Calculations on YInN2 in C2/m (R-3m order) with PET-OMat-S (machine-learned potential) yield a volume per atom of 14 Å³ per atom. Calculations on Ti₂SrBaO₆ in P4/mmm, tetragonal (biaxial ε∥ = +2.4%, (110) plane) with PBEsol yield a volume per atom of 13 Å³ per atom. Calculations on LiBi in P4/mmm (at 1 GPa) with r²SCAN yield a volume per atom of 23 Å³ per atom. Calculations on TaP in P6̄m2, hexagonal with PBEsol yield a volume per atom of 15 Å³ per atom. Calculations on PtCdH₆ in R3̄, rhombohedral (pressure: 1.5 GPa) with PBEsol yield a volume per atom of 9 Å³ per atom. With PBEsol, we obtain for wurtzite AlN in P6₃mc, hexagonal (biaxial ε∥ = -2%, (0001) plane) a volume per atom of 10 Å³ per atom. As measured, unstrained AlN (P63mc) has a volume of 10.43 Å³/atom (diffraction). Calculations on rock-salt HfN in Fm3̄m, cubic with r²SCAN yield a volume per atom of 11 Å³ per atom. Experimentally, it has a volume of 11.53 Å³/atom (diffraction). With MS2, we obtain for wurtzite InSb in P63mc a volume per atom of 34 Å³ per atom. As measured, InSb (F-43m) has a volume of 33.85 Å³/atom (diffraction). Calculations on Ge₃Si in P3m1, trigonal (uniaxially strained by -1.5% along [0001]) with GFN1-xTB (tight binding) yield a volume per atom of 24 Å³ per atom. Calculations on ReMo₃S₈ in Pmm2, orthorhombic (biaxial ε∥ = -1.6%, (010) plane) with r2SCAN+D3(BJ) yield a volume per atom of 17 Å³ per atom. Calculations on SnGe₂Si₃N₈ in Pm, monoclinic (biaxial ε∥ = -1.2%, (010) plane) with PBE yield a volume per atom of 12 Å³ per atom. With MS2, we obtain for GaAlAsSb in P3m1 a volume per atom of 26 Å³ per atom. Calculations on NiCoRuGe₆ in P3m1, trigonal with PBE yield a volume per atom of 16 Å³ per atom. Calculations on Al₈WTa₂Ti in Imm2, orthorhombic with PET-OMAD-S (machine-learned potential) yield a volume per atom of 15 Å³ per atom. Calculations on SnCdAs₂ in R3̄m, rhombohedral with PET-OMat-S (machine-learned potential) yield a volume per atom of 23 Å³ per atom. Calculations on SnTi₂BaO₆ in P4/mmm, tetragonal with PBEsol yield a volume per atom of 12 Å³ per atom. Calculations on Pt₂ZrLi in Fm3̄m, cubic (pressure: 4 GPa) with PET-OMAD-S (machine-learned potential) yield a volume per atom of 15 Å³ per atom. With GFN1-xTB (tight binding), we obtain for PbSi7C8 in P3m1 (at 20 GPa) a volume per atom of 11 Å³ per atom. With LDA, we obtain for O3-CoNaO₂ (uniaxially strained by +3% along [11̄00]) a volume per atom of 9 Å³ per atom. Calculations on VMoCo₂P₄ in P6̄m2, hexagonal (uniaxially strained by +3% along [0001]) with PBE yield a volume per atom of 13 Å³ per atom. Calculations on CuI in P3m1, trigonal with PBE+D3(BJ) yield a volume per atom of 26 Å³ per atom. Measurements on CuI (F-43m) find a volume of 29.08 Å³/atom (diffraction). With PBE, we obtain for cubic CdTe a volume per atom of 36 Å³ per atom. Experiment gives it a volume of 34.01 Å³/atom (diffraction). Calculations on MoW₃Se₈ in P6₃/mmc, hexagonal with GFN1-xTB (tight binding) yield a volume per atom of 19 Å³ per atom. With LDA, we obtain for Zr2SSe3 in P3m1 a volume per atom of 23 Å³ per atom. Calculations on rhodochrosite (MnCO3) in R-3c with PBE yield a volume per atom of 11 Å³ per atom. Measurements on MnCO3 (R-3c) find a volume of 10.29 Å³/atom (295 K, diffraction). With PET-MAD-S 1.6+D3(BJ) (machine-learned potential), we obtain for TiSc₂PbO₆ in R32, rhombohedral a volume per atom of 13 Å³ per atom. With PBE, we obtain for Heusler ZrCu2Al in Fm-3m a volume per atom of 15 Å³ per atom. Calculations on Hg₆S₅Se in P3m1, trigonal with LDA yield a volume per atom of 25 Å³ per atom. With LDA, we obtain for AgAl in R-3m (+1.2% biaxial strain in the (0001) plane) a volume per atom of 16 Å³ per atom. With LAK, we obtain for BiCuF₄ in R3̄m, rhombohedral (pressure: 10 GPa) a volume per atom of 13 Å³ per atom. With optB88-vdW, we obtain for MgReSbBi in I4/mmm, tetragonal a volume per atom of 24 Å³ per atom. Calculations on ZnI₂ in P4₂/nmc, tetragonal with LDA yield a volume per atom of 34 Å³ per atom.